When AgCuMgSnTe4 in No. 82 (-2% uniaxial strain along [001]) is calculated with MACE-MPA-0 (machine-learned potential), the ΔE vs. the undeformed cell is 0.867 meV/atom and the axial stress under uniaxial loading (tensile positive) is -0.412 GPa. When hexagonal gallium monosulfide (+1.5% uniaxial strain along [0001]) is calculated with DD-r2SCANH, the computed Eg (direct) is 3.264 eV. Experiment gives unstrained GaS (P63/mmc) a smallest direct gap of 3.05 eV. We ran DFT (PBEsol) on MoSi5C6 in P3m1 and found that its elastic stiffness constant C33 is 509.6 GPa, its elastic stiffness constant C44 is 117.0 GPa, its VRH Poisson's ratio is 0.225, its longitudinal sound velocity vl (polycrystalline) is 10.31 km/s, its polycrystalline transverse sound velocity is 6.138 km/s and its Debye temperature ΘD from the average sound velocity is 917.8 K. We ran r2SCAN meta-GGA on Zr2Co in I4/mcm and found that its mean atomic volume is 18 A^3/atom. Experimentally, it has a volume of 18.62 Å³/atom (diffraction).